Simulation summary

| crystal | space group | case | method | remark | result | experimental value |
|---|---|---|---|---|---|---|
| Zn2SnGeO6 | R3 | - | MACE-MPA-0 (machine-learned potential) | - | Hill shear modulus 40.51 GPa; VRH Young's modulus 111.4 GPa; second-order elastic constant C11 282.5 GPa; second-order elastic constant C12 135.5 GPa; second-order elastic constant C13 78.38 GPa; second-order elastic constant C33 214.8 GPa | - |
| PtSSe | C2/m | - | r2SCAN+rVV10 | doubtful | DOS within ~0.2 eV of EF 0.106 states/eV per atom | - |
| CsTeSeO6 | #74 | - | PBE | - | E_f -0.93 eV atom⁻¹ | - |
| MgZn3O4 | #156 | - | r2SCAN | - | harmonic mean of the directional hole effective masses 0.912 m_0 | - |
| KMo2O4 | Fd-3m | - | PBEsol | not the ground state | atomic volume 13.9 Å³ per atom | - |
| Na2LiAg2F5 | #44 | 6 GPa | TPSS | - | computed energy gap 0.83 eV | - |
| MnBi2Te4 | - | two-dimensional (2D) nanosheet, +2% equibiaxial in-plane strain | SevenNet-0 (machine-learned potential) | - | strain energy 4.092 meV/atom; average in-plane stress (tensile positive) 1.351 N/m | - |
| Nb3CN2 | R32 | - | LDA | - | E_f -1.16 eV atom⁻¹ | - |
| Ti4MoCN4 | #44 | - | PBE | - | largest Mo–ligand distance in the first coordination shell 2.189 angstrom | - |
| Li4BiCo3O8 | C2/m | - | PBE+U | - | highest spin moment of any atom 2.730 Bohr magnetons | - |
| gallium(II) sulfide | #186 | - | PBE+D3(BJ) | - | atomic volume 21.5 Å³ per atom | GaS (P63/mmc): volume = 21.57 Å³/atom (diffraction) |
| HfW5N6 | #162 | - | r2SCAN | - | DOS within ~0.4 eV of EF 0.409 states/eV per atom | - |
| VP2O7 | #4 | biaxially strained by -1.2% in the (100) plane | PBE | - | net magnetic moment μ 0.10 Bohr magnetons per atom | - |
| SrCdOTe | #63 | - | rev-vdW-DF2 | - | computed energy gap 0.15 eV | - |
| α-MoSi2 | I4/mmm | at 6 GPa | LAK | - | atomic volume 13.2 Å³ per atom | MoSi2 (I4/mmm) at ambient pressure: volume = 13.42 Å³/atom (diffraction) |
| SnGe | #186 | under uniaxial strain of +0.8% in the [11-20] direction | LDA | without LO-TO splitting | highest optical phonon frequency at Γ 239 1/cm | - |
| Ga4AlP2As3 | #160 | -2.25% (0001) biaxial strain, out-of-plane dimension fixed | PET-OMat-S+D3(BJ) (machine-learned potential) | - | strain energy 13.18 meV/atom; mean biaxial stress (tension positive) -4.532 GPa | - |
| ZrSiC2 | R3m | - | r2SCAN+rVV10 | - | harmonic mean of the directional hole effective masses 0.804 m_0 | - |
| HfSSe | - | two-dimensional (2D) nanosheet | PBEsol | - | E_vac − E_VBM 5.73 eV | - |
| silver hexafluorosilicate | #225 | - | PBEsol+D3 | - | computed Eg^dir 2.627 eV | - |
| FeB-type hafnium monosilicide | - | under uniaxial strain of -2% in the [100] direction | r2SCAN | - | unit cell dimension a 6.725 angstrom; lattice parameter b 3.803 angstrom; lattice constant c 5.238 angstrom; calculated density 10.24 g/cm³; nearest-neighbor distance averaged over all atoms 2.574 angstrom; shortest Hf nearest-neighbour distance 2.690 angstrom | HfSi (Pnma): a = 6.889, b = 3.772, c = 5.223 Å (diffraction, on the paper's own axes); unstrained HfSi (FeB type, Pnma): density = 10.27 g/cm³ |
| CrFeCoCd | F-43m | - | r2SCAN | - | DOS within ~0.2 eV of EF 0.612 states/eV per atom; average Fermi velocity 3.025 10⁵ m/s; electron spin polarization in an energy window around EF -36.26 %; highest spin moment of any atom 2.988 Bohr magnetons | - |
| TaIrV | #62 | - | PET-OMat-S (machine-learned potential) | without LO-TO splitting | highest optical phonon frequency at Γ 308 1/cm | - |
| ZrTiS2Se2 | #156 | - | PBE+D3(BJ)-ATM | - | computed energy gap 0.00 eV | - |